When CuAgZn6 intermetallic (space group P4/mmm, no. 123) is calculated with r2SCAN, the maximum ρλ over the transport axes is 10.9 ×10⁻¹⁶ Ω m².

We ran r2SCAN on Co2Al9 intermetallic (space group P21/c, no. 14) and found that its density of electronic states at ε_F is 0.23 per eV per atom.

We ran r2SCAN on the calcium iridium phosphide CaIr5P2 (space group Immm, no. 71) and found that its D(E_F) with spin-orbit interaction is 0.48 per eV per atom and its binding energy per atom relative to free atoms (SOC included) is 5.67 eV per atom.

When the platinum telluride Pt2Te3 (space group R-3m, no. 166) is calculated with r2SCAN+rVV10, the volume-normalized absorption cross section of a small nanosphere in water (400–700 nm) is 16 μm²/μm³ and the volume-normalized absorption cross section of a small nanosphere in water (700–1350 nm) is 3.6 μm²/μm³.

We ran r2SCAN on alpha-lanthanum dicarbide and found that its mean atomic volume is 17.1 Å³ per atom. As measured, LaC2 (I4/mmm) has a volume of 16.95 Å³/atom (diffraction).

When C8H40N4O16P4 (space group P21/c) is calculated with HSE06, the computed minimum direct band gap is 7.92 eV and the computed electronic band gap E_g with SOC included is 7.81 eV.

We ran HSE06 on huntite-type ytterbium aluminum borate and found that its computed minimum direct band gap is 3.96 eV.

When the silver telluride AgTe (space group Pnma, no. 62) is calculated with r2SCAN+rVV10, the computed minimum direct band gap is 0.57 eV and the computed electronic band gap E_g with SOC included is 0.49 eV. In the lab, it shows a band gap of 0.73 eV (orthorhombic).